How well do first-principles methods describe C9H10N2S (P-1)?

Volume. In the lab it is 9.84 Å³/atom (293 K, diffraction). Calculations give 9.08 Å³/atom with r²SCAN+rVV10.